First-principles data

- Cu3AsSeS3 in Amm2: MACE-MPA-0 (machine-learned potential) v_t (polycrystal) 2.110 km/s, Debye temperature from elastic wave velocities 262.5 K
- HfCrN in P4/nmm, +2% uniaxial deformation along [001], cell otherwise fixed: r2SCAN+rVV10 electronic density of states near the Fermi level (within about 0.2 eV) 0.464 states/eV per atom, strain-induced change in total energy 5.789 meV per atom, uniaxial stress σ (positive in tension) 8.114 GPa
- C5H4N2O2 in P2_1/m, under 2 GPa: PET-OMAD-S+D3(BJ) (machine-learned potential) volume per atom 8.5 Å^3/atom [expt.: C5H4N2O2 (P21/m) at ambient pressure: volume = 10.17 Å³/atom (293 K, diffraction)]
- NiPtCuAl3 in Pmm2: r2SCAN E_form -0.30 eV atom⁻¹